TlMgAsCl6 (P312) was studied in rVV10+SOC, where its lowest optical phonon at the zone centre (negative if imaginary) equals 34.34 cm⁻¹.
Ga3In2P4Sb (R3m) (ε_biax = +1.6% in the (0001) plane, all other strains zero) was studied in DFT-r2SCAN, where its lowest optical phonon at the zone centre (negative if imaginary) equals 40.17 cm⁻¹.
α-ZnP2 (ε_biax = +3% in the (001) plane, all other strains zero) was studied in DFT-PBEsol, where its lowest optical phonon at the zone centre (negative if imaginary) equals 57.45 cm⁻¹, its mean electronic relative permittivity equals 10.28 and its long-wavelength refractive index (mean over directions) equals 3.206. Measurements on unstrained ZnP2 (P41212) find a refractive index of 3.115 (single crystal, at 632.8 nm, along c, 293 K).
Within SOGGA, NiTa3 (Pm-3n) is found to have a lowest optical phonon at the zone centre (negative if imaginary) of 92.97 cm⁻¹.
VCa5O6 (C2/m) was studied in MACE-MPA-0 (machine-learned potential) (remark: not the ground state), where its lowest optical phonon at the zone centre (negative if imaginary) equals 177.8 cm⁻¹.
Within DFT-PBEsol, V2HfSi6 (C222) is found to have a lowest optical phonon at the zone centre (negative if imaginary) of 113.5 cm⁻¹.
Ga5P4Sb (Imm2) (-0.5% (100) biaxial strain) was studied in DFT-PBEsol, where its lowest optical phonon at the zone centre (negative if imaginary) equals 53.86 cm⁻¹.
Within DFT (LDA), TlKRb2Br4 (P2/m) is found to have a lowest optical phonon at the zone centre (negative if imaginary) of 27.42 cm⁻¹, a mean electronic relative permittivity of 3.265 and a long-wavelength refractive index (mean over directions) of 1.807.